Calculated properties

## CaC2-type SrC₂, -4.5% biaxial strain in the (001) plane, other dimensions held
HSE06 results
theoretical VBM–CBM gap: 2.59 eV

## α-GeTe (R3m), +1% uniaxial strain along [1-100]
HSE06 results
frequency of the lowest Γ-point optical mode (negative values denote imaginary frequencies): 98.84 cm-1

## NbSr₂O₄ (I4/mmm)
HSE06 results
remark: without LO-TO splitting
highest optical phonon frequency at Γ: 611 cm-1

## AuHg2GaTe4 (I-42m)
PBEsol results
bulk modulus: 48 GPa

## ZnCaRb₂F₆ (Fm-3m)
PET-MAD-S 1.6 (machine-learned potential) results
volume: 15.6 Å3/atom

## AgBTeSe (I2₁2₁2₁)
PBEsol results
average electron effective mass: 0.20 m0

## Sc₂Na₂S₃Te (C2), on the lattice of Na2Al2S3Te
r2SCAN results
frequency of the lowest Γ-point optical mode (negative values denote imaginary frequencies): 62.95 cm-1
relative permittivity εr (electronic contribution, averaged over directions): 4.809
long-wavelength index of refraction (isotropic average): 2.193

## Zr₃Ag (I4/mmm), on the lattice of MgZr3
r2SCAN+rVV10 results
DOS near EF (about ±0.2 eV): 1.244 states/eV per atom
average electron speed at the Fermi level: 2.530 10⁵ m/s

## Ru₂ZrGe (Fm-3m), on the lattice of TiRu2Ge
HSE06 results
theoretical VBM–CBM gap: 0.74 eV

## AuTi₃ (P4/mmm), +2% biaxial strain in the (001) plane, other dimensions held
HSE12s results
DOS near EF (about ±0.2 eV): 0.564 states/eV per atom
average electron speed at the Fermi level: 2.754 10⁵ m/s
energy relative to the unstrained structure: 12.97 meV atom⁻¹
mean biaxial stress (tension positive): 5.865 GPa

## CoFeVGe (F-43m), on the lattice of VFeCoSi
r2SCAN-L results
DOS near EF (about ±0.2 eV): 0.388 states/eV per atom
average electron speed at the Fermi level: 2.051 10⁵ m/s
electron spin polarization in an energy window around EF: 91.04 %
largest single-site spin moment (m_max): 1.068 Bohr magnetons

## CsRbLi2Hg2S4 (Cmm2)
vdW-DF3-opt2 results
volume: 26.2 Å3/atom

## Ba2TaSnO6 (P4/mmm), -1.5% uniaxial strain along [110]
MACE-MPA-0 (machine-learned potential) results
remark: without LO-TO splitting
highest optical phonon frequency at Γ: 541 cm-1

## Sn₂Ag₂Ba (I4/mmm), +1.5% biaxial strain in the (100) plane
PET-OMAD-S (machine-learned potential) results
energy relative to the unstrained structure: 3.660 meV atom⁻¹
mean biaxial stress (tension positive): 1.511 GPa

## PdSe2 (P21/c), at 1 GPa
PBEsol results
remark: doubtful: the cell's symmetry or starting geometry may have kept it from a lower structure; without LO-TO splitting
highest optical phonon frequency at Γ: 237 cm-1
lab value: PdSe2 (orthorhombic puckered pentagonal layered, Pbca) at ambient pressure: highest zone-centre phonon 271.5 cm⁻¹ (300 K, Raman)

## TaW₅N₆ (P3m1)
PBEsol results
remark: doubtful
ρph(300 K) in the ab plane: 118.3 μΩ·cm
phonon-limited resistivity along the c axis at room temperature: 173.2 μΩ·cm
electron-phonon coupling constant λ: 1.972
300 K electron mean free path: 0.948 nm

## 3R-NbSe₂ (R3m), -0.5% biaxial strain in the (0001) plane
r2SCAN+D3(BJ) results
a-axis length: 3.441 Å
lattice parameter c: 19.19 Å
mass density: 6.350 g cm⁻³
average nearest-neighbor distance: 2.593 Å
minimum distance from Nb to its nearest neighbors: 2.591 Å
longest Nb bond length in the first coordination shell: 2.596 Å
lab value: unstrained NbSe2 (3R, R3m): a = 3.45 Å; unstrained NbSe2 (P63/mmc): density 6.28 g/cm³

## BiLaBa₂O₆ (C2/m), -4.5% uniaxial strain along [010], other dimensions held
PBEsol results
frequency of the lowest Γ-point optical mode (negative values denote imaginary frequencies): 51.93 cm-1

## Al₂Ca₂Se₅ (P-3m1)
r2SCAN+D3(BJ) results
frequency of the lowest Γ-point optical mode (negative values denote imaginary frequencies): 38.43 cm-1

## Si₅C₃ (R3m), +1% uniaxial strain along [0001]
MACE-MPA-0 (machine-learned potential) results
energy relative to the unstrained structure: 0.659 meV atom⁻¹
applied uniaxial stress (σ > 0 for tension): 1.678 GPa

## Sc₂SiTe (R-3m)
HSE06 results
theoretical VBM–CBM gap: 0.00 eV

## AlLi₃P₂ (Ibam)
HSE06 results
remark: without LO-TO splitting
highest optical phonon frequency at Γ: 521 cm-1

## ZnK₂RbCsAs₂ (R3m)
PBEsol results
directional harmonic mean hole mass ⟨1/mh*⟩⁻¹: 1.359 m0

## In3AlP3As (Cm)
PBEsol+D3(BJ) results
remark: doubtful: it includes the strain energy of another functional's geometry
ΔEf: -0.22 eV atom⁻¹